When AlSb (F-43m) is measured, the thermal conductivity is 57 W/(m K) (300 K, handbook value) and the thermal conductivity is 60 W/(m K) (sphalerite, 300 K). With r²SCAN+rVV10, we obtain for AlSb in F-43m a lattice thermal conductivity κ_a at room temperature from r2SCAN BTE calculations of 56.28 W/(m K), a r2SCAN lattice thermal conductivity κ_L in the b direction at room temperature from the phonon Boltzmann equation of 56.28 W/(m K), a c-axis phonon thermal conductivity κ_ph at room temperature (Boltzmann transport equation, r²SCAN meta-GGA) of 56.28 W/(m K), a thermal-conductivity-weighted median phonon mean free path at room temperature from r2SCAN BTE calculations of 322.9 nm, an average LTC at room temperature excluding isotope scattering, from r2SCAN Boltzmann transport calculations of 58.67 W/(m K) and a τ_4ph⁻¹/τ_tot⁻¹ for heat-carrying modes (r2SCAN-BTE, T = 300 K) of 21.0 %.